Crystal; Space group; System; Theory; Remark; Result; expt.
Sr₂CrN₃; P1̄; at 6 GPa; DFT (PBEsol); -; conduction-band effective mass 1.11 mₑ; -
BiSb; F-43m; -; TPSS; -; "density of electronic states g(E) within roughly 0.2 eV on either side of the Fermi level 0.484 states/eV per atom; structural energy difference relative to the R3m form 298.9 meV atom⁻¹"; -
GaAlN2; P3m1; -; DFT (PBEsol); without LO-TO splitting; highest Γ-point phonon frequency 700 cm-1; -
ScInN2; P4/mmm; -; DFT-LDA; -; volume 11.5 Å3/atom; -
InGaAl₂Sb₄; P3m1; P3m1 order with 40% unlike pairs; MACE-MPA-0 (machine-learned potential); -; volume 31.4 Å3/atom; -
hawleyite (cadmium(II) sulfide); -; -; r2SCAN meta-GGA; -; "G_Hill 17.07 GPa; VRH-averaged elastic modulus E 46.87 GPa; elastic stiffness c11 73.62 GPa; elastic stiffness c12 55.29 GPa; elastic stiffness c44 25.86 GPa"; "CdS (P63mc): shear modulus 15 GPa; CdS (hexagonal, P63mc): Young's modulus 42 GPa (293 K, polycrystal average from single-crystal data)"
C11b niobium disilicide; -; -; DFT (PBEsol); without LO-TO splitting; highest Γ-point phonon frequency 331 cm-1; -
Ti₆InPb; P6̄m2; -; DFT-LDA; -; volume 17.0 Å3/atom; -
YLaO₃; P3m1; -; SevenNet-l3i5 (machine-learned potential); -; volume 15.3 Å3/atom; -
vacancy-ordered double perovskite rubidium hexachlorostannate(IV); -; -; PBEsol+D3; -; formation energy from the elements -1.79 eV atom⁻¹; formation enthalpy -1529 kJ/mol (single crystal, 298 K)
In₅GaP₅Sb; P3m1; -; r2SCAN meta-GGA; -; bulk modulus B_0 63 GPa; -
NiFe; Pm3̄m; -; DFT (PBEsol); -; volume 11.1 Å3/atom; NiFe (P4/mmm): volume 11.49 Å³/atom (diffraction)